At the DFT (LDA) level, Ir2NbTiSiGe (space group P-6m2, hexagonal) (2 + 2 superlattice) shows a cell volume per atom of 14.5 A^3/atom.
At the HSEsol level, ordered Ba0.75Sr0.25CaSn (space group Pm, monoclinic) shows a theoretical electronic band gap of 0.61 eV.
According to DFT (r2SCAN), a sheet of Ga2TeSe (remark: doubtful) has an ionisation energy of 5.34 eV.
According to MACE-MPA-0 (machine-learned potential), Gd2SbO2 (space group I4/mmm, tetragonal) has an E_form of -2.77 eV/atom.
At the r²SCAN+rVV10 level, TaHfO4 (space group P2/m, monoclinic) (remark: doubtful: it includes the strain energy of another functional's geometry) shows an E_form of -3.05 eV/atom.
At the SCAN level, ZnHf2N (space group R-3m, rhombohedral) (remark: doubtful: it includes the strain energy of another functional's geometry) shows an E_form of -1.08 eV/atom.
At the DFT (LDA) level, Au3Mg (space group Pmmn, orthorhombic) shows an electronic DOS in a window of about ±0.4 eV centered on the Fermi energy of 0.289 states/eV per atom.
At the DFT (r2SCAN) level, Ir3Cd3Nb2 (space group R-3m, rhombohedral) (2 + 2 superlattice) shows a cell volume per atom of 17.0 A^3/atom.
According to hybrid DFT (HSE06), ZrCeSr2N4 (space group P2/c, monoclinic) (2 + 2 superlattice) has an E_form of -1.39 eV/atom.
According to MACE-MPA-0 (machine-learned potential), CuCNSe (space group P6_3mc, hexagonal) has an E_form of 0.17 eV/atom.
According to DFT (r2SCAN), Zr2Ir4SnSi (space group Amm2) (1 + 1 superlattice) has an E_form of -0.73 eV/atom.
According to DFT-PBEsol, ordered Ag2Si0.5Ge0.5STe2 (space group Cm, monoclinic) (2 + 2 superlattice) has a cell volume per atom of 26.4 A^3/atom.
According to DFT (r2SCAN), AlAg (space group P2_1/m, monoclinic) has a mean interatomic distance between silver and its 6 nearest neighbouring atoms of 2.730 Å.
According to rSCAN, AlCuV (space group P4/nmm, tetragonal) has an electronic DOS in a window of about ±0.4 eV centered on the Fermi energy of 0.534 states/eV per atom.
At the DFT (r2SCAN) level, ordered Na0.5Li0.5TaO3 (space group R3, rhombohedral) (1 + 1 superlattice) shows a cell volume per atom of 11.3 A^3/atom.
At the RPA@r²SCAN level, PtRh3 (space group I4/mmm, tetragonal) shows an E_form of -0.03 eV/atom.
At the rigid-ion Morse (force field) level, SnTiO4 (space group P2/c, monoclinic) (1 + 1 superlattice) shows a cell volume per atom of 11.1 A^3/atom.
According to DFT-PBEsol, A15 V3Si (space group Pm-3n) has a theoretical electronic band gap of 0.00 eV. As measured, it has a band gap of 0 eV (a metal, no gap).
According to hybrid DFT (HSE06), RuNiPt4 (space group Amm2) has a net magnetic moment μ of 0.76 Bohr magnetons per atom.
According to DFT-PBEsol, LuCa2GeN (space group P4/mmm, tetragonal) has a cell volume per atom of 20.2 A^3/atom.
At the HSEsol level, LuHBr2 (space group P6_3/mmc, hexagonal) shows a theoretical electronic band gap of 4.52 eV.
According to DFT-PBEsol, ordered Ir2Si0.5Ge0.5 (space group P2_1/c, monoclinic) (2 + 2 superlattice) has a cell volume per atom of 13.7 A^3/atom.
At the DFT (LDA) level, ZrGe2 (space group Fddd) shows a theoretical electronic band gap of 0.00 eV. In experiments on ZrGe2 (oC12 (ZrSi2), Cmcm), the band gap is 0 eV (a metal, no gap).
According to DFT (r2SCAN), CoFeSi (space group Pnma, orthorhombic) (remark: doubtful: it relaxed to a cell whose proportions differ from the given one's by over 8%) has an E_form of -0.29 eV/atom.